compound, space group, case, experiment, functional, cell volume per atom [Å³/atom]
hexagonal WZrN2, P-6m2, -, -, WC, 13
orthorhombic Ni4Pd2Pt3Fe3, Pmm2, -, -, PET-OMat-S (machine-learned potential), 13
rhombohedral B2NP, R3m, +2.4% uniaxial strain along [0001], -, PET-MAD-S 1.6 (machine-learned potential), 9
rhombohedral MoTaCN, R3m, -, -, DFT (PBEsol), 11
Si3Ge3N8, Pm, +2.25% biaxial strain in the (010) plane, -, DFT (PBEsol), 12
Zr2CN, R-3m, -, -, PET-OMAD-S (machine-learned potential), 12
tetragonal NiSe, P4_2/mmc, +3% uniaxial strain along [001], unstrained NiSe (P63/mmc): volume = 15.51 Å³/atom (diffraction), PET-OMat-S (machine-learned potential), 19
hexagonal Cu6RhIr, P-6m2, at 4 GPa, -, MACE-MPA-0 (machine-learned potential), 12
trigonal PbSiCSn, P3m1, -, -, vdW-DF2, 24
tetragonal ZrSrO3, I4/mcm, -1% uniaxial strain along [110], unstrained ZrSrO3 (Pnma): volume = 13.79 Å³/atom (diffraction), DFT (PBE), 14
orthorhombic In3Hg2AuEu, Pmmn, -, -, PBE+U, 26
trigonal Ga3InSe3S, P3m1, -1.6% biaxial strain in the (0001) plane, -, PET-MAD-S 1.6+D3(BJ) (machine-learned potential), 24
rhombohedral TiMg2GeO6, R3, -, -, DFT-LDA, 10
monoclinic MnPS3, C2/m, -, -, rev-vdW-DF2, 20
hcp Al, -, -, Al (Fm-3m): volume = 16.41 Å³/atom (diffraction), SCAN, 16
trigonal Ca3SiSe, P3m1, -, -, DFT-LDA, 27
ScAlO3, R3m, -1% uniaxial strain along [11-20], "unstrained ScAlO3 (Pnma): volume = 9.30 Å³/atom (293 K, diffraction)", rigid-ion Morse (force field), 10
rhombohedral MoSnLi2O6, R-3, -, -, PBEsol+U, 11
alpha-Ti, P6_3/mmc, -, volume = 17.66 Å³/atom (diffraction), DFT (PBE), 17
tetragonal PbSnSi6, P-42m, -, -, r2SCAN meta-GGA, 24
trigonal Ge2Ga2O5, P-3m1, -, -, DFT-LDA, 11
α-GeTe, -, -, GeTe (Fm-3m): volume = 27.16 Å³/atom (diffraction), DFT (PBEsol), 26
orthorhombic Cd4S2TeSe, Pmm2, Pm order with 62% unlike pairs, -, DFT (PBEsol), 28
tetragonal MnCa2Si2O7, P-42_1m, -, -, PBE+U, 14
Zn4SeS3, P-43m, -, -, PET-OMat-S (machine-learned potential), 21
YNi2P2, I4/mmm, -, -, DFT (PBE), 14
monoclinic Sn3In2Ag2Au3, Pm, at 1.5 GPa, -, r2SCAN meta-GGA, 22
tetragonal Al8Fe4Th, I4/mmm, +1.5% uniaxial strain along [110], -, DFT (PBEsol), 15
Sc3InN4, C2/m, C2/m order with 46% unlike pairs, -, r2SCAN meta-GGA, 12
tetragonal Al2NiCo, P4/mmm, +3% biaxial strain in the (001) plane, -, EAM (force field), 12
YZn5, P6/mmm, -, volume = 17.00 Å³/atom (diffraction), SevenNet-l3i5 (machine-learned potential), 17
monoclinic Zn2CdO3, Cm, +2% uniaxial strain along [010], -, DFT (PBEsol), 13